Computed values

HSE06 predicts that ordered Rb0.5Na0.5ZnP (space group P-3m1) has a theoretical smallest direct gap of 1.589 eV.
DD-r2SCANH predicts that ordered Mg0.5Cd0.25Zn0.25Se (space group Cm) (under biaxial strain of -1.6% in the (001) plane) has a theoretical smallest direct gap of 3.240 eV.
r2SCAN+D3(BJ) predicts that Ca2AsPS6 (space group R3) (+0.5% biaxial strain in the (0001) plane) has a theoretical smallest direct gap of 2.733 eV.
HSE06 predicts that AgHgAlTe3 (space group Cm) has a theoretical smallest direct gap of 0.911 eV.
HSE06 predicts that LiNaMoSe4 (space group I-4) has a theoretical smallest direct gap of 2.037 eV.
evGW0@PBEsol predicts that Au3TaSe4 (space group P-43m) has a theoretical smallest direct gap of 1.414 eV.
Measurements on unstrained CdGeP2 (I-42d) find a band gap of 1.8 eV. r²SCAN gives cadmium germanium phosphide (CdGeP2) (space group P-4m2) (cell parameters taken from ZnGeP2) a theoretical smallest direct gap of 0.274 eV.
rev-vdW-DF2 predicts that Zn2GeTe4 (space group I-42m) has a theoretical smallest direct gap of 0.566 eV.
MGGAC predicts that ordered Si0.5Ge0.5 (space group P21) has a theoretical smallest direct gap of 1.756 eV.
HSE06@PBE gives ZnSiN2 (space group R-3m) a theoretical smallest direct gap of 4.275 eV.
HSEsol predicts that GeSi2 (space group P3m1) (uniaxial strain ε = +1.2% along [0001]) has a theoretical smallest direct gap of 1.962 eV.
rVV10 predicts that aluminum(II) oxide (AlO) (space group Imm2) has a theoretical smallest direct gap of 2.754 eV.
PBEsol0 predicts that CdScAsSe (space group R3m) has a theoretical smallest direct gap of 3.383 eV.
HSEsol predicts that magnesium hexafluorotitanate (MgTiF6) (space group R-3) has a theoretical smallest direct gap of 6.975 eV.
HSE06 gives Cs2InP (space group Amm2) a theoretical smallest direct gap of 0.740 eV.
WC gives GaBNP (space group P3m1) (under biaxial strain of -3.6% in the (0001) plane) a theoretical smallest direct gap of 0.418 eV.
Measurements on GaAl2N3 (alloy, P63mc) find a band gap of 4.87 eV (film, optical transmittance and reflectance). r²SCAN predicts that GaAl2N3 (space group Immm) (at 2 GPa) has a theoretical smallest direct gap of 3.659 eV.
WC gives AlB2N3 (space group Imm2) (uniaxial strain ε = -1% along [010]) a theoretical smallest direct gap of 3.328 eV.
TASK gives K2PbSnBi2 (space group P3m1) a theoretical smallest direct gap of 0.531 eV.
revM06 gives BeCdZn2Te4 (space group R3m) a theoretical smallest direct gap of 3.556 eV.
r²SCAN predicts that CaMgBiH (space group P4/nmm) has a theoretical smallest direct gap of 1.264 eV.
PBEsol gives Ca2Pb3O8 (space group C2/m) (at 15 GPa) a theoretical smallest direct gap of 1.798 eV.
r2SCAN+rVV10+SOC predicts that MgSbO2F (space group P21/m) (+2% strain along the [001] axis, no transverse cell relaxation) has a theoretical smallest direct gap of 4.120 eV.
HISS+SOC predicts that In5GaAs2Sb4 (space group P3m1) (remark: doubtful: the gap is so narrow that the bands may be crossed or inverted) has a theoretical smallest direct gap of 0.089 eV.